Calculated properties

| crystal | symmetry | system | theory | theoretical E_g (direct) [eV] | measured |
|---|---|---|---|---|---|
| trigonal ordered In0.5Ga0.5N | P3m1, No. 156 | at 9 GPa | GW (G₀W₀@LDA) | 1.262 | In0.5Ga0.5N (alloy, wurtzite, P63mc): band gap 1.75 eV (film, 295 K, optical absorption) |
| Zr2SiGeO8 | Pmmm | -0.5% biaxial strain in the (010) plane | HSE06@PBE | 3.393 | - |